Computed values

| Formula | Space group | Case | experimental value | Functional | Result |
|---|---|---|---|---|---|
| MgNbFeAl | F-43m | in the unit cell of MgNbRuAl | - | N12 | largest spin moment on one atom 0.158 μB; Poisson's ratio (Hill average) 0.305; longitudinal speed of sound in a polycrystal 5.536 km/s; transverse speed of sound in a polycrystal 2.934 km/s; elastic Debye temperature 392.7 K |
| TaMnCo2 | P4/mmm | spins up-up-down | - | r2SCAN | largest spin moment on one atom 3.089 μB |
| Ba2LaRuO6 | R-3 | - | Ba2LaRuO6 (P-1): ordered moment 1.96 μB (powder, for Ru, neutron diffraction) | r2SCAN+SOC | largest spin moment on one atom 2.087 μB; largest orbital moment on one atom, in size 0.023 μB |
| NiVO4 | Imma | - | - | r2SCAN | largest spin moment on one atom 0.884 μB |